Simulation summary

We ran mBEEF on trigonal LiNi2 (P-3m1, No. 164) (remark: doubtful) and found that its magnetic moment is 0.40 μB per atom. We ran PBEsol+SOC on tetragonal GaAlMn2LaGe (P4mm, No. 99) and found that its magnetic moment is 0.24 μB per atom. When monoclinic MoTeS4 (P2/m, No. 10) ((100) in-plane biaxial strain of +3%) is calculated with OFR2, the magnetic moment is 0.33 μB per atom. When monoclinic iron(II) pyrophosphate (C2/m, No. 12) is calculated with HSEsol, the magnetic moment is 0.73 μB per atom. When orthorhombic NiRuCoAl (Pmmm, No. 47) is calculated with GGA-PBEsol, the magnetic moment is 0.62 μB per atom. We ran r²SCAN on α-sodium ferrite (R-3m, No. 166) (remark: not the ground state) and found that its magnetic moment is 1.25 μB per atom. When it is measured, the saturation moment per atom is 1.25 μB (in a saturating field, pulsed-field magnetization to 25 T). We ran PBEsol+SOC on cubic MoLiCs2F6 (Fm-3m, No. 225) and found that its magnetic moment is 0.30 μB per atom. When LaCo2SbAs (Fmm2) is calculated with HSE12s (remark: doubtful: it relaxed to a cell whose proportions differ from the given one's by over 8%), the magnetic moment is 0.80 μB per atom. When CrNi5 (Cmmm) is calculated with HSE06, the magnetic moment is 1.31 μB per atom. When Ca4Pt2FeNiN2 (I4/mmm) (+0.8% biaxial strain in the (001) plane) is calculated with r²SCAN+rVV10, the magnetic moment is 0.20 μB per atom. When trigonal Mn2HfS6 (P-3m1, No. 164) is calculated with r²SCAN, the magnetic moment is 0.67 μB per atom. When orthorhombic manganese metasilicate (Pmma, No. 51) is calculated with rVV10 (remark: not the ground state), the magnetic moment is 1.00 μB per atom.